First-principles data

AlB5N4Sb2 (space group P3m1)
functional: rVV10
V/N: 12.8 A^3/atom

VWHfC₃ (space group P3̄m1), at 5 GPa
functional: DFT-PBE
unit-cell edge length a: 3.091 Å
unit-cell edge length c: 15.15 Å
ρ: 11.90 g/cc
avg. NN distance rNN: 2.164 Å
shortest center-to-vertex distance in the C coordination polyhedron: 2.104 Å
longest C bond length in the first coordination shell: 2.265 Å

Ti₂BiKO₆ (space group Fm3̄m), at 4 GPa
functional: DFT-PBE
remark: doubtful
directionally averaged hole effective mass (harmonic mean): 1.423 m₀

MgO (space group Fm3̄m)
functional: DFT (r2SCAN)
theoretical E_gap: 5.73 eV
experimental value: band gap = 7.7 eV (approximate)

BN (space group P6̄m2), -3% uniaxial strain along [11-20]
functional: DFT (LDA)
V/N: 8.5 A^3/atom
experimental value: unstrained BN (F-43m): volume = 5.91 Å³/atom (diffraction)

CSi₇ (space group R3), -1% uniaxial strain along [11-20]
functional: MACE-MPA-0 (machine-learned potential)
V/N: 15.8 A^3/atom

TiHf₂ZrS₈ (space group C222)
functional: MACE-MPA-0 (machine-learned potential)
softest optical mode frequency at q = 0 (negative if unstable): -72.18 1/cm

InCuS₂ (space group P6₃/mmc)
functional: SevenNet-l3i5 (machine-learned potential)
V/N: 23.8 A^3/atom
experimental value: InCuS2 (I-42d): volume = 21.04 Å³/atom (diffraction)

Zr₂Ag (space group Cmcm)
functional: DFT-PBE
density of states within about 0.4 eV of the Fermi energy: 1.136 states/eV per atom
energy per atom referenced to the I4/mmm atomic arrangement: 129.2 meV per atom

monoclinic InSe
functional: PET-OMAD-S+D3(BJ) (machine-learned potential)
softest optical mode frequency at q = 0 (negative if unstable): 43.52 1/cm

SrYCoO4 (space group Cmmm), Amm2 order with 67% unlike pairs
functional: AM05
magnetic moment: 0.05 μ_B/atom

CoCrS2Br2, sheet, +1.6% biaxial strain in its plane
functional: DFT-PBEsol
avg. NN distance rNN: 2.333 Å
thickness between the outermost atoms: 5.413 Å
shortest center-to-vertex distance in the Co coordination polyhedron: 2.235 Å
longest Co bond length in the first coordination shell: 2.383 Å

MnFeNi2 (space group Cmmm), +1.2% biaxial strain in the (100) plane
functional: PET-OMat-S (machine-learned potential)
V/N: 11.7 A^3/atom

SnSSe (space group Cm), -1% uniaxial strain along [010]
functional: PBE+D3(BJ)
electron band mass: 0.34 m₀

HfSi₅N₈ (space group Pm)
functional: DFT-PBE
remark: doubtful: it includes the strain energy of another functional's geometry
formation energy from the elements: -0.95 eV per atom

YHf2Zr (space group Pmm2), +1.2% uniaxial strain along [001]
functional: DFT (r2SCAN)
V/N: 24.8 A^3/atom

AlGa₂As₃ (space group Imm2), +0.8% biaxial strain in the (001) plane
functional: DFT (LDA)
theoretical E_gap: 0.55 eV

VTa₂N₃ (space group P6̄), -2.25% biaxial strain in the (0001) plane
functional: PET-OMat-S (machine-learned potential)
V/N: 10.5 A^3/atom

PbTiSr₂O₆ (space group P4/mmm)
functional: SevenNet-0 (machine-learned potential)
softest optical mode frequency at q = 0 (negative if unstable): -250.6 1/cm

CdI2-type MgI2 (space group P-3m1)
functional: PBE+D3(BJ)
unit-cell edge length a: 4.121 Å
unit-cell edge length c: 6.826 Å
ρ: 4.600 g/cc
avg. NN distance rNN: 2.910 Å
shortest center-to-vertex distance in the I coordination polyhedron: 2.910 Å
longest I bond length in the first coordination shell: 2.910 Å
experimental value: a = 4.14 Å (CdI2 type), density = 4.43 g/cm³ (hexagonal)

WS₂ (space group P6₃/mmc), +2.4% biaxial strain in the (0001) plane
functional: GFN1-xTB (tight binding)
remark: without LO-TO splitting
ω_max(Γ): 435 1/cm
experimental value: unstrained WS2 (P63/mmc): highest zone-centre phonon = 438.3 cm⁻¹ (powder, 300 K, infrared reflectance)

Co₃Fe₃Mn₂ (space group Pmm2), +3.6% uniaxial strain along [100]
functional: DFT-PBE
remark: doubtful
density of states within about 0.2 eV of the Fermi energy: 1.230 states/eV per atom
spin polarisation of the electronic states near the Fermi level: 14.97 %
largest single-site spin moment (m_max): 1.861 Bohr magnetons

half-Heusler ScAuSn (space group F-43m)
functional: DFT-PBE
unit-cell edge length a: 6.512 Å
ρ: 8.673 g/cc
avg. NN distance rNN: 2.820 Å
shortest center-to-vertex distance in the Sn coordination polyhedron: 2.820 Å
longest Sn bond length in the first coordination shell: 2.820 Å
experimental value: a = 6.422 Å (MgAgAs type, X-ray powder diffraction)

K6TaNbSe8 (space group R3)
functional: DFT-PBEsol
directionally averaged hole effective mass (harmonic mean): 1.088 m₀